DFT results

According to PBEsol, with independent particles, ScNiAl2 [Cmcm] (gap: HSE06, wavelength: 365, period: 100, width: 30, height: 150) has a 365 nm refractive index (RI) of the film of 2.47 and an extinction coefficient κ of the film at a wavelength of 365 nm of 2.35.
According to HSE06 hybrid DFT, GaGeTe [R-3m] has a calculated smallest direct gap of 0.91 eV.
At the r2SCAN meta-GGA level, Ti₄CN₃ [Cmmm] shows a rigidity modulus of 207 GPa and a Young modulus of 500 GPa.
According to HSE06 hybrid DFT, sodium zinc oxide (Na₂ZnO₂) [P2₁/c] has a mean atomic volume of 13.1 Å³/atom.
According to r2SCAN+rVV10, from the Fermi surface, ZrTe3 [P21/m] has a direction-averaged plasma frequency of 3.33 eV.
At the r2SCAN, for the best-conducting or the mean polarisation level, intermetallic Mg₈Pb [I4/mmm] shows a lowest plasmon excitation energy (polarization-averaged or polarized along the best-conducting direction) of 11.27 eV.
According to r2SCAN meta-GGA, Mg2GeSiN4 [Pc] has a net magnetic moment μ of 0.00 μ_B/atom.
According to r2SCAN meta-GGA, the (0001) surface of ilmenite-type ZnGeO3 [R-3] has an ionisation energy of 6.73 eV.
At the G0W0 with spin-orbit coupling level, Mg5(AsO4)3F [P63/m] shows a calculated Eg of 7.06 eV.
At the HSE06 hybrid DFT level, TlPbCuAs₂S₅ [P-1] shows a calculated Eg of 2.20 eV.
At the r2SCAN meta-GGA level, the (001) facet of hafnium nickel phosphide (Hf₂Ni₃P₃) [Pnma] (no spin) shows a vacuum work function of 4.45 eV.
According to r2SCAN meta-GGA, zirconium tantalum carbide (Zr₂TaC₂) [R-3m] has a formation energy from the elements of -0.77 eV per atom.
At the r2SCAN meta-GGA level, vanadium tungsten silicide (V₃W₃Si₂) [R32] shows a density of 11.49 g/cm³, an energy relative to competing phases of -10 meV per atom, a cohesive energy of the solid of 6.31 eV per atom and a total density of states (TDOS) at EF of 0.37 per eV per atom.
At the r2SCAN+rVV10 level, the (31-1) facet of Zn₂Sn₂SbP₃ [C2] (remark: may be polar) shows a surface energy σ of 0.86 J m⁻².
According to r2SCAN meta-GGA, intermetallic BaRhIn₄ [Pmma] has a mean atomic volume of 25.6 Å³/atom.
According to Boltzmann equation in r2SCAN+rVV10, scandium indium sulfide (ScInS₃) [Cmc2₁] has an off-diagonal share of the lattice thermal conductivity at 300 K from r2SCAN Boltzmann transport of 2.26 %, a highest-to-lowest directional ratio of lattice thermal conductivity κl at 300 K obtained by solving the BTE with r2SCAN force constants of 5.94, a minimum over directions of the lattice thermal conductivity (LTC) at 300 K using r²SCAN with a dispersion correction of 1.39 W/(m K), an average frequency-normalised phonon broadening at 300 K from r2SCAN including dispersion interactions of 1.8 % and an average lattice thermal conductivity at 300 K from the Boltzmann transport equation with r2SCAN of 5.19 W/(m K).
According to r2SCAN meta-GGA, face-centered cubic Ag has a calculated Eg of 0.00 eV. Experiment gives it a band gap of 0 eV (a metal, no gap).
At the r2SCAN meta-GGA level, Ba₃O₂Cl [C2/m] shows a calculated Eg of 0.00 eV.
At the r2SCAN+rVV10, from the Fermi surface level, intermetallic PdSn₂ [I4₁/acd] shows a direction-averaged plasma frequency of 4.97 eV.
According to HSE06 hybrid DFT, Mg2GeO4 [P-3m1] has a calculated smallest direct gap of 5.43 eV. Experimentally, Mg2GeO4 (spinel, Fd-3m) has an optical gap of 5.1 eV (film, spectroscopic ellipsometry).
According to Boltzmann equation in r2SCAN, YIn3N4 [Cm] has an off-diagonal share of the lattice thermal conductivity at 300 K from r2SCAN Boltzmann transport of 0.00 %, a highest-to-lowest directional ratio of lattice thermal conductivity κl at 300 K obtained by solving the BTE with r2SCAN force constants of 1.40, a smallest principal value of the lattice thermal conductivity tensor at 300 K calculated with the r²SCAN functional of 37.5 W/(m K), a r2SCAN Boltzmann-equation mean phonon linewidth relative to frequency at 300 K of 0.30 % and an average lattice thermal conductivity at 300 K from the Boltzmann transport equation with r2SCAN of 44.44 W/(m K).
According to HSE06 hybrid DFT, barium strontium yttrium oxide (BaSrY₄O₈) [Pmc2₁] has a formation energy from the elements of -3.42 eV per atom.
At the Slack's formula on r2SCAN's elastic constants level, KAsO₃ [P-1] shows a lattice thermal conductivity at 300 K from the Slack model of 0.332 W/(m K).
At the r2SCAN+U level, yttrium manganese iron oxide (Y₂MnFeO₆) [P2₁/c] shows a rigidity modulus of 85 GPa and a Young modulus of 220 GPa.